DFT results

| Compound | Space group | Theory | Remark | Result | experimental value |
|---|---|---|---|---|---|
| Ni3(BO3)2 | Pnnm | r²SCAN+U | - | largest atomic moment 1.71 μB; magnetisation 0.00 T; lead of parallel spins over the best other order -5 meV per magnetic atom | - |
| O9V5 | P-1, triclinic | r²SCAN | the magnetic order is undecided | largest atomic moment 1.18 μB; magnetisation 0.54 T; size of the spin polarisation at Fermi level 100 %; lead of parallel spins over the best other order 4 meV per magnetic atom | - |
| CrGe2 | P6_222, hexagonal | r²SCAN | - | largest atomic moment 2.98 μB; magnetisation 0.00 T; size of the spin polarisation at Fermi level 0.00 %; lead of parallel spins over the best other order -178 meV per magnetic atom | - |
| NiTiW3O12 | R-3 | HSE | the magnetic order is undecided | largest atomic moment 1.75 μB; magnetisation 0.08 T | - |
| CuNiO2 | C2/m, monoclinic | r²SCAN+U | - | largest atomic moment 1.65 μB; magnetisation 0.00 T; lead of parallel spins over the best other order -102 meV per magnetic atom | - |
| AsNiO4Sb | Pbam, orthorhombic | r²SCAN+U | - | largest atomic moment 1.70 μB; magnetisation 0.00 T; lead of parallel spins over the best other order -7 meV per magnetic atom | - |
| Cs3Mo2O8 | C2/c, monoclinic | r²SCAN+U | the magnetic order is undecided | largest atomic moment 0.42 μB; magnetisation 0.04 T; lead of parallel spins over the best other order 0.0 meV per magnetic atom | - |
| AlCo3Zr2 | P6_3/mmc, hexagonal | r²SCAN | - | largest atomic moment 1.18 μB; magnetisation 0.14 T; size of the spin polarisation at Fermi level 9 %; lead of parallel spins over the best other order -13 meV per magnetic atom | - |
| MnTi2O5 | Pbam | r²SCAN | - | largest atomic moment 4.23 μB; magnetisation 0.00 T; lead of parallel spins over the best other order -13 meV per magnetic atom | - |
| GdSnI8O23F | P1 | r²SCAN+rVV10 | the magnetic order is undecided | largest atomic moment 6.84 μB; magnetisation 0.15 T; lead of parallel spins over the best other order 0.0 meV per magnetic atom | - |
| BaCo3O6 | Cmcm, orthorhombic | r²SCAN+rVV10 | the magnetic order is undecided | largest atomic moment 0.25 μB; magnetisation 0.00 T; size of the spin polarisation at Fermi level 0.00 %; lead of parallel spins over the best other order 0.0 meV per magnetic atom | - |
| GaMn2Ni3 | C2/m, monoclinic | r²SCAN | - | largest atomic moment 3.74 μB; magnetisation 1.51 T; size of the spin polarisation at Fermi level 9 %; lead of parallel spins over the best other order 25 meV per magnetic atom | - |
| C8Hf5U3 | C2/m, monoclinic | r²SCAN | the magnetic order is undecided | largest atomic moment 0.84 μB; magnetisation 0.00 T; size of the spin polarisation at Fermi level 0.00 %; lead of parallel spins over the best other order -16 meV per magnetic atom | - |
| PbPdTi2 | P4/nmm, tetragonal | r²SCAN | the magnetic order is undecided | largest atomic moment 0.95 μB; magnetisation 0.00 T; size of the spin polarisation at Fermi level 0.00 %; lead of parallel spins over the best other order -3.7 meV per magnetic atom | - |
| KMo10S26Ti3 | Pm, monoclinic | r²SCAN | the magnetic order is undecided | largest atomic moment 0.33 μB; magnetisation 0.01 T; lead of parallel spins over the best other order 0.0 meV per magnetic atom | - |
| CoNi2Ta | Cmcm, orthorhombic | r²SCAN | - | largest atomic moment 1.05 μB; magnetisation 0.00 T; size of the spin polarisation at Fermi level 0.00 %; lead of parallel spins over the best other order -31.7 meV per magnetic atom | - |
| Co2VSi | Fm-3m | r²SCAN | - | largest atomic moment 1.20 μB; magnetisation 0.78 T; size of the spin polarisation at Fermi level 100 %; lead of parallel spins over the best other order 100 meV per magnetic atom | - |
| RbCr2Te4 | R-3m | r²SCAN+D4 | - | largest atomic moment 3.20 μB; magnetisation 0.00 T; size of the spin polarisation at Fermi level 0.00 %; lead of parallel spins over the best other order -13 meV per magnetic atom | - |
| Cr2NiO7 | R-3, rhombohedral | r²SCAN+U | the magnetic order is undecided | largest atomic moment 1.70 μB; magnetisation 0.04 T; lead of parallel spins over the best other order -4 meV per magnetic atom | - |
| BiMn5Pb4Te10 | C2/m, monoclinic | r²SCAN+rVV10 | - | largest atomic moment 4.45 μB; magnetisation 0.00 T; size of the spin polarisation at Fermi level 0.00 %; lead of parallel spins over the best other order -26 meV per magnetic atom | - |
| PbPt2Sm5 | I4/mcm, tetragonal | r²SCAN | 4f moments left out | largest atomic moment 0.04 μB; magnetisation 0.03 T; size of the spin polarisation at Fermi level 9 % | - |
| triphylite (FeLiO4P) | - | r²SCAN+U | - | largest atomic moment 3.46 μB; magnetisation 0.00 T; lead of parallel spins over the best other order -13 meV per magnetic atom | ordered moment 3.8 μB (olivine, for Fe, neutron diffraction), saturation moment per atom 0.6286 μB (orthorhombic olivine, single crystal, in a saturating field, 5 K, pulsed-field magnetization) |
| Sc3Al | Pm-3m | r²SCAN | the magnetic order is undecided | largest atomic moment 0.43 μB; magnetisation 0.23 T; size of the spin polarisation at Fermi level 56 %; lead of parallel spins over the best other order 1 meV per magnetic atom | - |
| BCo6P3Pt18 | P4/mmm, tetragonal | r²SCAN | - | largest atomic moment 2.41 μB; magnetisation 0.49 T; size of the spin polarisation at Fermi level 13 %; lead of parallel spins over the best other order 29 meV per magnetic atom | - |